compound & symmetry & system & measured & method & remark & result \\
\hline
Y$_{2}$Ni$_{2}$Ga & Immm, orthorhombic & - & - & DFT (r2SCAN) & - & energy of formation -0.6 eV per atom \\
SrCa$_{2}$LaNi & P4/mmm, tetragonal & neutral Ni vacancy, 30-atom cell, μ$_{i}$ = μ$_{i}$(pure element) & - & DFT (r2SCAN) & - & defect formation energy 0.4 eV \\
Y5InGa2 & I4/mcm & neutral O interstitial, 32-atom cell, from the pure elements & - & MACE-MPA-0 (machine-learned potential) & - & defect formation energy -6.1 eV \\
PtPd$_{8}$ & I4/mmm, tetragonal & neutral B interstitial, 27-atom host supercell, Pd-rich regime & - & DFT (PBEsol) & - & defect formation energy -1.0 eV \\
LaSc$_{5}$Zn$_{4}$ & P4/mmm, tetragonal & - & - & MACE-MPA-0 (machine-learned potential) & - & energy of formation -0.3 eV per atom \\
ordered MnMo$_{0.5}$W$_{0.5}$PtNi & Fmmm, orthorhombic & - & - & DFT (PBEsol) & doubtful & energy of mixing from MnMoPtNi and MnWPtNi in the Pmmm structure -0.370 meV/atom \\
LiTaCoAl & F$\bar{4}$3m, cubic & neutral Ta-on-Li antisite, 32-atom cell, μ$_{i}$ = μ$_{i}$(pure element) & - & r2SCAN+rVV10 & - & defect formation energy 2.5 eV \\
MnSb2S4 & P-1 & Cl substituting for S (site 2 of 4), 1 in 16 & - & SevenNet-l3i5 (machine-learned potential) & not the ground state; doubtful: it includes the strain energy of another functional's geometry & substitution energy -0.3 eV \\
V$_{7}$Sn (100) & I4/mmm, tetragonal & film thickness 4.3 Å & - & DFT (r2SCAN) & - & surface energy 2.2 J/m² \\
PtAg$_{8}$ & I4/mmm, tetragonal & - & - & r2SCAN+SOC & - & density of states within about 0.4 eV of the Fermi level 0.231 states/eV per atom \\
Ba2ZnAsSb & P21/m & (100) surface, 14.9 Å film & - & hybrid DFT (HSE06) & - & surface energy 0.3 J/m² \\
TaS$_{2}$ & - & freestanding sheet & - & DFT (r2SCAN) & doubtful: the cell's symmetry or starting geometry may have kept it from a lower structure & density of states within about 0.4 eV of the Fermi level 0.613 states/eV per atom \\
VPdTe$_{4}$ & Cm, monoclinic & - & - & optB86b-vdW & - & net moment 0.2 μB per atom \\
CaGe$_{2}$ & - & (11$\bar{2}$0)-oriented slab, thickness of about 10 Å, with substitution of the outermost Ca by Sr & - & DFT (PBEsol) & - & work function 3.1 eV \\
Zr5TiC6 & C2/m & (100) surface, 6.9 Å film & - & DFT (PBEsol) & - & surface energy 1.8 J/m² \\
KSeO$_{4}$ & P$\bar{1}$, triclinic & - & - & DFT (r2SCAN) & - & shear modulus (Hill average) 10.02 GPa; Young's modulus (Hill average) 25.51 GPa; Poisson's ratio (Hill average) 0.272; longitudinal speed of sound in a polycrystal 3.290 km/s; transverse speed of sound in a polycrystal 1.840 km/s; elastic Debye temperature 237.1 K \\
Sc5Al3N8 & P4mm & neutral Al-on-Sc antisite (site 1 of 4), 32-atom cell & - & DD-RSH-CAM & - & theoretical widest gap near the Fermi level 1.893 eV; theoretical gap between filled and empty levels 1.893 eV \\
ordered CdS$_{0.6}$Te$_{0.4}$ (11$\bar{2}$0) & R3m, rhombohedral & film thickness 4.3 Å & CdS0.6Te0.4 (alloy): optical gap = 1.54 eV (film, direct allowed transition, Tauc plot) & optPBE-vdW & - & theoretical band gap 1.9 eV \\
KLiZnTe$_{2}$ (100) & I$\bar{4}$m2, tetragonal & film thickness 17.3 Å & - & DFT (r2SCAN) & - & ionization potential 4.6 eV \\
Te$_{3}$As$_{4}$ & C2/m, monoclinic & neutral As vacancy (site 3 of 4), 42-atom host supercell, As-rich regime & - & r2SCAN+D3(BJ) & doubtful: it includes the strain energy of another functional's geometry & defect formation energy 1.7 eV \\
ordered Cd$_{0.2}$Hg$_{0.6}$Zn$_{0.2}$Te & R3m, rhombohedral & - & - & Stillinger-Weber (force field) & without LO-TO splitting & top optical phonon 260 cm⁻¹ \\
Mg$_{2}$VI$_{6}$ & C2/m, monoclinic & - & - & r2SCAN+rVV10 & - & hole mass (harmonic mean over directions) 2.820 m_e; largest spin moment on one atom 2.789 μB \\
NdGa$_{6}$ & P4/nbm, tetragonal & neutral Ga vacancy (5-fold site), 28-atom host supercell, Ga-rich regime & - & SevenNet-0 (machine-learned potential) & - & defect formation energy 0.0 eV \\
Mg$_{3}$Y$_{3}$Zn$_{2}$Al & P$\bar{6}$2m, hexagonal & - & - & HISS & - & theoretical band gap 0.0 eV \\
NiCuAl & I4mm, tetragonal & - & - & DFT (PBEsol) & without LO-TO splitting & top optical phonon 313 cm⁻¹ \\
Cu2HfS3 & C2/m & - & - & PET-MAD-S 1.6+D3(BJ) (machine-learned potential) & - & energy of formation -1.1 eV per atom \\
Pb$_{2}$CdSe$_{2}$Te (11$\bar{2}$0) & P$\bar{3}$m1, trigonal & film thickness 8.6 Å & - & hybrid DFT (HSE06) & - & theoretical band gap 1.8 eV \\
Y$_{5}$GeTe$_{4}$ & - & (001)-oriented slab, thickness of about 9 Å, with substitution of the outermost Y by Lu & - & hybrid DFT (HSE06) & - & theoretical band gap 0.0 eV \\
TaMnNi$_{14}$ & P4/mmm, tetragonal & neutral Ni vacancy (site 2 of 5), 32-atom cell, μ$_{i}$ = μ$_{i}$(pure element) & - & DFT (r2SCAN) & doubtful: it includes the strain energy of another functional's geometry & defect formation energy 1.1 eV \\
SnS (100) & I4/m, tetragonal & film thickness 5.5 Å & SnS (Pnma): ionisation energy = 4.71 eV (single crystal, (100) face, XPS valence band edge and secondary electron cutoff) & hybrid DFT (HSE06) & - & ionization potential 5.3 eV \\
Pd$_{8}$CuIn$_{2}$ (100) & C2/m, monoclinic & film thickness 20.0 Å & - & r2SCAN+SOC & - & work function 4.4 eV \\
CaMg$_{5}$La$_{2}$ & C2/m, monoclinic & neutral La vacancy, 32-atom cell, μ$_{i}$ = μ$_{i}$(pure element) & - & hybrid DFT (HSE06) & doubtful: it includes the strain energy of another functional's geometry & defect formation energy 1.9 eV \\